{"formula": "C14H12F4Br2N2", "sg": "P21/c", "xc": "PET-MAD-S 1.6+D3(BJ) (machine-learned potential)", "remark": "without LO-TO splitting", "highest zone-center phonon [cm-1]": 3165}
{"formula": "Mg2ZrSnO6 (magnesium zirconium tin oxide)", "sg": "R3", "xc": "MACE-MPA-0 (machine-learned potential)", "remark": "without LO-TO splitting", "highest zone-center phonon [cm-1]": 693}
{"formula": "Pb3Mg5S8", "sg": "P3m1", "xc": "PET-OMat-S (machine-learned potential)", "remark": "without LO-TO splitting", "highest zone-center phonon [cm-1]": 351}
{"formula": "BaPtTeO6", "sg": "P312", "xc": "DFT-PBEsol", "remark": "without LO-TO splitting", "highest zone-center phonon [cm-1]": 651}
{"formula": "intermetallic Ta3Ti2W3", "sg": "Immm", "xc": "PET-OMat-S (machine-learned potential)", "remark": "without LO-TO splitting", "highest zone-center phonon [cm-1]": 237}
{"formula": "intermetallic NaIn3", "sg": "Pm-3m", "xc": "DFT-PBEsol", "remark": "without LO-TO splitting", "highest zone-center phonon [cm-1]": 176}
{"formula": "intermetallic Cr7Ir", "sg": "P4/mmm", "xc": "SevenNet-0 (machine-learned potential)", "remark": "without LO-TO splitting", "highest zone-center phonon [cm-1]": 221}
{"formula": "TiSn3S6Se2", "sg": "C2", "xc": "PET-OMat-S (machine-learned potential)", "remark": "without LO-TO splitting", "highest zone-center phonon [cm-1]": 325}
{"formula": "ZrV2N (zirconium vanadium nitride)", "sg": "P4/nmm", "xc": "PET-OMat-S (machine-learned potential)", "remark": "without LO-TO splitting", "highest zone-center phonon [cm-1]": 509}
{"formula": "SnZn5S2Se4", "sg": "C2/m", "xc": "PET-MAD-S 1.6 (machine-learned potential)", "remark": "without LO-TO splitting", "highest zone-center phonon [cm-1]": 261}
{"formula": "La4TiTeSe2", "sg": "I4/mmm", "xc": "SevenNet-0 (machine-learned potential)", "remark": "without LO-TO splitting", "highest zone-center phonon [cm-1]": 157}
{"formula": "CoTeI", "sg": "P21/m", "xc": "rev-vdW-DF2", "remark": "without LO-TO splitting", "highest zone-center phonon [cm-1]": 247}
{"formula": "SrCd2As2 (strontium cadmium arsenide)", "sg": "P-3m1", "case": "-0.8% [0001] uniaxial strain", "xc": "SevenNet-0 (machine-learned potential)", "remark": "without LO-TO splitting", "highest zone-center phonon [cm-1]": 150}
{"formula": "Y2ZrO2", "sg": "I4/mmm", "xc": "DFT-PBEsol", "remark": "without LO-TO splitting", "highest zone-center phonon [cm-1]": 567}
{"formula": "Cs2AgBiBr6 double perovskite", "case": "(111)-plane biaxial strain: +3%, cell clamped out of plane", "xc": "DFT-PBEsol", "remark": "without LO-TO splitting", "highest zone-center phonon [cm-1]": 157, "experimental value": "unstrained Cs2AgBiBr6 (Fm-3m): highest zone-centre phonon = 175 cm⁻¹ (single crystal, Raman spectroscopy at 532 nm)"}
{"formula": "C8H6BrN3O2", "sg": "P-1", "xc": "r2SCAN+D3(BJ)", "remark": "without LO-TO splitting", "highest zone-center phonon [cm-1]": 3195}
{"formula": "cubic Cs2HfBr6", "xc": "DFT-PBEsol", "remark": "without LO-TO splitting", "highest zone-center phonon [cm-1]": 199}
{"formula": "rock-salt SnAs", "xc": "MACE-MPA-0 (machine-learned potential)", "remark": "without LO-TO splitting", "highest zone-center phonon [cm-1]": 90}
{"formula": "MgSnSi2O7", "sg": "C2", "xc": "SevenNet-0 (machine-learned potential)", "remark": "without LO-TO splitting", "highest zone-center phonon [cm-1]": 1107}
{"formula": "intermetallic Ca2NiZn2", "sg": "Immm", "xc": "PET-OMat-S (machine-learned potential)", "remark": "without LO-TO splitting", "highest zone-center phonon [cm-1]": 209}
{"formula": "intermetallic Rh4Ru5", "sg": "I4/mmm", "xc": "PET-OMat-S (machine-learned potential)", "remark": "without LO-TO splitting", "highest zone-center phonon [cm-1]": 240}
{"formula": "Cu4Hg2SnGeTe8", "sg": "Amm2", "xc": "MACE-MPA-0 (machine-learned potential)", "remark": "without LO-TO splitting", "highest zone-center phonon [cm-1]": 185}
{"formula": "intermetallic MgAg5Al4", "sg": "P4/mmm", "xc": "SevenNet-0 (machine-learned potential)", "remark": "without LO-TO splitting", "highest zone-center phonon [cm-1]": 260}
{"formula": "intermetallic TaRuCo2", "sg": "P4/mmm", "case": "+2.4% [100] uniaxial strain", "xc": "PET-OMAD-S (machine-learned potential)", "remark": "without LO-TO splitting", "highest zone-center phonon [cm-1]": 246}